Simulation summary

Y3CoAl3Si2 [P-62m] by DFT (PBEsol) => volume 18.3 Å³ per atom
AgInSiSe4 [#82] by DFT (PBEsol) => volume 24.8 Å³ per atom
InAlGa2P3As [Pm] by r2SCAN meta-GGA => volume 22.2 Å³ per atom
ScRhGa [P-6m2] by PET-MAD-S 1.6 (machine-learned potential) => volume 16.7 Å³ per atom
Bi2Te5 [#12] by vdW-DF2 => volume 42.2 Å³ per atom
LaTlS2 [#160] by r2SCAN meta-GGA => volume 29.6 Å³ per atom
Sr2CdS3 [#71] by r2SCAN+D3(BJ) => volume 24.7 Å³ per atom
C15 TaV2 [Fd-3m], +0.8% biaxial strain in the (111) plane by HSE06 hybrid DFT => volume 14.8 Å³ per atom [experiment: unstrained TaV2 (Fd-3m): volume 15.29 Å³/atom (diffraction)]